compound & space group & measured & method & cell volume per atom [Å^3/atom] \\
\hline
NiPtTe3 & R-3m & - & r2SCAN+rVV10 & 22.9 \\
Fe$_{2}$Se$_{4}$Tl$_{2}$U & C2/m & - & r²SCAN & 25.6 \\
CaTeO$_{4}$ (calcium tellurate) & P2/c & CaTeO4 (Pna21): volume 16.87 Å³/atom (293 K, diffraction) & r²SCAN & 13.2 \\
Hf$_{6}$NO & P$\bar{3}$1c & - & r²SCAN & 17.2 \\
Li$_{4}$MgO$_{8}$Rh$_{3}$ & R$\bar{3}$m & - & r²SCAN & 9.2 \\
CoIr3 & P-6m2 & - & r²SCAN & 13.6 \\
GaIn$_{4}$Zr$_{5}$ & P4/mmm & - & r²SCAN & 21.3 \\
Ca$_{2}$Ir$_{3}$Si$_{4}$Zn & P$\bar{4}$m2 & - & r²SCAN & 16.9 \\
Ag$_{2}$GaIn$_{8}$ & C2/m & - & r²SCAN & 24.5 \\
AgIr$_{3}$Sn$_{4}$Sr$_{2}$ & P$\bar{4}$m2 & - & r²SCAN & 23.0 \\
CuSeO$_{4}$ (copper selenate) & C2/c & - & r²SCAN & 14.3 \\
BaSc2Bi2S & P4/mmm & - & r2SCAN+rVV10 & 28.8 \\
CSc$_{3}$Se$_{2}$ & C2/m & - & r²SCAN & 17.7 \\
AgInZr$_{6}$ & Pm$\bar{3}$ & - & r²SCAN & 21.8 \\
C14 Laves phase BaMg$_{2}$ & - & volume 34.16 Å³/atom (diffraction) & r²SCAN & 33.9 \\
B11 AgTi & - & AgTi (P4/mmm): volume 17.17 Å³/atom (diffraction) & r²SCAN & 17.1 \\
Cu$_{3}$SiY$_{2}$ & Fmmm & - & r²SCAN & 18.4 \\
Gd5Pt3 & P63/mcm & - & r²SCAN & 24.9 \\
GaSbY$_{4}$ & C2/c & - & r²SCAN & 28.5 \\
Ni$_{4}$Pt$_{3}$Rh$_{2}$ & C2/m & - & r²SCAN & 13.1 \\
BaNiNpSe$_{3}$ & Cmcm & - & r2SCAN+rVV10 & 25.4 \\
BaGd$_{2}$S$_{4}$ & Pnma & - & r2SCAN+rVV10 & 26.0 \\
GeSc$_{2}$Zn$_{3}$ & Pmm2 & - & r²SCAN & 17.1 \\
Sr3BiMnO6 & P21/c & - & r2SCAN+U & 15.3 \\
Cs3LaY2S6 & C2/m & - & r2SCAN+rVV10 & 29.9 \\
CaCdF$_{4}$ & P4/mmm & - & r²SCAN & 13.2 \\
CrRh2Ir & P4/mmm & - & r²SCAN & 13.6 \\
Ba8P5 & C2/m & - & r2SCAN+rVV10 & 43.8 \\
K2ScNpS4 & P2/m & - & r2SCAN+rVV10 & 24.9 \\
FeGa$_{2}$Ir$_{4}$Zn & P4/mmm & - & r²SCAN & 13.6 \\
Ir$_{9}$Sc$_{2}$Y & R$\bar{3}$m & - & r²SCAN & 16.9 \\
FrInPb & P4/nmm & - & r²SCAN & 41.6 \\